[MACE-MPA-0 (machine-learned potential)] BiPbO2 [P6_3/mmc, #194]: elastic constant C44 = 22.27 GPa, Poisson's ratio (Hill average) = 0.328, longitudinal speed of sound in a polycrystal = 3.402 km/s, transverse speed of sound in a polycrystal = 1.720 km/s, elastic Debye temperature = 210.5 K
[PET-OMAD-S (machine-learned potential)] Sr2CdInBi4 [I-4m2, #119]: elastic constant C44 = 16.90 GPa
[PET-OMat-S (machine-learned potential)] rutile-type silica: elastic constant C44 = 228.8 GPa, Poisson's ratio (Hill average) = 0.204, longitudinal speed of sound in a polycrystal = 11.30 km/s, transverse speed of sound in a polycrystal = 6.891 km/s, elastic Debye temperature = 1131 K [measured: C44 252 GPa (stishovite (rutile structure), 298 K), Poisson's ratio 0.204 (ultrasonic sound velocities), longitudinal speed of sound 11.9 km/s (stishovite), transverse speed of sound 7.405 km/s (stishovite, single crystal, 298 K, Hill average from single-crystal constants, Brillouin scattering), Debye temperature 1183 K (single crystal, from elastic constants, mean sound speed from measured single-crystal elastic constants)]
[PET-OMAD-S (machine-learned potential)] Ge3Si [P-4m2, #115]: elastic constant C44 = 53.65 GPa, Poisson's ratio (Hill average) = 0.245, Vickers hardness (empirical estimate) = 6.490 GPa, longitudinal speed of sound in a polycrystal = 5.234 km/s, transverse speed of sound in a polycrystal = 3.041 km/s, elastic Debye temperature = 358.7 K
[MACE-MPA-0 (machine-learned potential)] Ta6AlSiC4 [P-6m2, #187]: elastic constant C44 = 170.7 GPa
[MACE-MPA-0 (machine-learned potential)] Na4RhO4 [I4/m, #87]: elastic constant C44 = 13.14 GPa, Poisson's ratio (Hill average) = 0.290, longitudinal speed of sound in a polycrystal = 4.405 km/s, transverse speed of sound in a polycrystal = 2.397 km/s, elastic Debye temperature = 332.4 K
[PBEsol] titanium nitride (TiN): elastic constant C44 = 171.7 GPa, Poisson's ratio (Hill average) = 0.227, longitudinal speed of sound in a polycrystal = 10.16 km/s, transverse speed of sound in a polycrystal = 6.039 km/s, elastic Debye temperature = 946.9 K [measured: C44 163 GPa (cubic), Poisson's ratio 0.222 (ceramic, hot isostatically pressed at 180 MPa, about 99.3% dense, vibrating discs), longitudinal speed of sound 9.4 km/s (Brillouin scattering), transverse speed of sound 5.72 km/s (Brillouin scattering), Debye temperature 650 K]
[MACE-MPA-0+D3(BJ) (machine-learned potential)] Li7Ag2N3 [R-3m]: elastic constant C44 = 21.00 GPa
[PET-OMAD-S (machine-learned potential)] tetratantalum hafnium pentacarbide (HfTa4C5) [R-3m, #166]: elastic constant C44 = 214.0 GPa
[PET-OMat-S (machine-learned potential)] Cd2SbBr [P3m1, #156]: elastic constant C44 = 4.11 GPa, Poisson's ratio (Hill average) = 0.406, longitudinal speed of sound in a polycrystal = 2.278 km/s, transverse speed of sound in a polycrystal = 0.906 km/s, elastic Debye temperature = 91.45 K
[PET-OMat-S (machine-learned potential)] Pb4Te3Se [R3m]: elastic constant C44 = 21.76 GPa, Poisson's ratio (Hill average) = 0.296, longitudinal speed of sound in a polycrystal = 2.530 km/s, transverse speed of sound in a polycrystal = 1.362 km/s, elastic Debye temperature = 138.7 K
[PBEsol] ruthenium (Ru) [Fm-3m, #225]: elastic constant C44 = 276.1 GPa, Poisson's ratio (Hill average) = 0.243, longitudinal speed of sound in a polycrystal = 7.027 km/s, transverse speed of sound in a polycrystal = 4.093 km/s, elastic Debye temperature = 569.7 K [measured: Ru (A3, P63/mmc): Debye temperature 580 K; Ru (P63/mmc): longitudinal speed of sound 6530 m/s, or 6.53 km/s; Ru (hcp, P63/mmc): Poisson's ratio 0.25, transverse speed of sound 3740 m/s]
[MACE-MPA-0 (machine-learned potential)] CdBe4Au3 [R3]: elastic constant C44 = 50.66 GPa, Poisson's ratio (Hill average) = 0.369, longitudinal speed of sound in a polycrystal = 4.190 km/s, transverse speed of sound in a polycrystal = 1.908 km/s, elastic Debye temperature = 270.3 K
[PBEsol] LiAgS [F-43m, #216]: elastic constant C44 = 23.96 GPa, Poisson's ratio (Hill average) = 0.335, longitudinal speed of sound in a polycrystal = 4.395 km/s, transverse speed of sound in a polycrystal = 2.188 km/s, elastic Debye temperature = 283.7 K
[PBEsol] L12 AuCu3 [Pm-3m]: elastic constant C44 = 79.98 GPa, Drude plasma energy (mean over directions) = 7.269 eV, resistivity times mean free path, ρλ (mean over directions) = 9.452 10⁻¹⁶ Ω m², Poisson's ratio (Hill average) = 0.352, longitudinal speed of sound in a polycrystal = 4.412 km/s, transverse speed of sound in a polycrystal = 2.111 km/s [measured: C44 66.3 GPa (fcc, single crystal, ordered)]
[MACE-MPA-0 (machine-learned potential)] W3Ag [R-3m]: elastic constant C44 = 51.53 GPa, Poisson's ratio (Hill average) = 0.374, longitudinal speed of sound in a polycrystal = 4.504 km/s, transverse speed of sound in a polycrystal = 2.021 km/s, elastic Debye temperature = 269.6 K
[PBE] GaAlBi2 [P-4m2, #115] (remark: doubtful): elastic constant C44 = 19.30 GPa, Poisson's ratio (Hill average) = 0.313, longitudinal speed of sound in a polycrystal = 3.020 km/s, transverse speed of sound in a polycrystal = 1.575 km/s, elastic Debye temperature = 162.8 K
[PET-OMat-S (machine-learned potential)] ZnGa6SiN8 [P-42m, #111]: elastic constant C44 = 143.7 GPa
[SevenNet-l3i5 (machine-learned potential)] Pb2TiZrO6 [P4/mmm, #123]: elastic constant C44 = 69.07 GPa, Poisson's ratio (Hill average) = 0.293, longitudinal speed of sound in a polycrystal = 5.824 km/s, transverse speed of sound in a polycrystal = 3.151 km/s, elastic Debye temperature = 437.6 K
[GFN1-xTB (tight binding)] WZ indium phosphide: elastic constant C44 = 20.27 GPa, Poisson's ratio (Hill average) = 0.333, Vickers hardness (empirical estimate) = 3.849 GPa, longitudinal speed of sound in a polycrystal = 4.736 km/s, transverse speed of sound in a polycrystal = 2.372 km/s, elastic Debye temperature = 265.0 K [measured: InP (F-43m): Poisson's ratio 0.292 (isotropic average of measured elastic constants), longitudinal speed of sound 5.16 km/s; InP (cubic, F-43m): Knoop hardness 535 kgf/mm² (298 K); InP (zincblende, F-43m): transverse speed of sound 3.1 km/s (300 K), Debye temperature 321 K (300 K)]
[PET-OMat-S (machine-learned potential)] ZrCuPb2 [P4/nmm, #129]: elastic constant C44 = 2.96 GPa, Poisson's ratio (Hill average) = 0.418, longitudinal speed of sound in a polycrystal = 2.972 km/s, transverse speed of sound in a polycrystal = 1.114 km/s, elastic Debye temperature = 134.1 K
[GFN1-xTB (tight binding)] SiSn [P3m1, #156]: elastic constant C44 = 16.99 GPa, Poisson's ratio (Hill average) = 0.331, Vickers hardness (empirical estimate) = 2.941 GPa, longitudinal speed of sound in a polycrystal = 4.149 km/s, transverse speed of sound in a polycrystal = 2.086 km/s, elastic Debye temperature = 231.5 K
[MACE-MPA-0 (machine-learned potential)] CoCuNi [P3m1, #156]: elastic constant C44 = 67.70 GPa, Poisson's ratio (Hill average) = 0.299, longitudinal speed of sound in a polycrystal = 5.595 km/s, transverse speed of sound in a polycrystal = 2.998 km/s, elastic Debye temperature = 444.7 K
[revPBE] Li3In [Fm-3m], on the lattice of Li3Hg: elastic constant C44 = 34.28 GPa, Poisson's ratio (Hill average) = 0.276, longitudinal speed of sound in a polycrystal = 4.459 km/s, transverse speed of sound in a polycrystal = 2.481 km/s, elastic Debye temperature = 320.2 K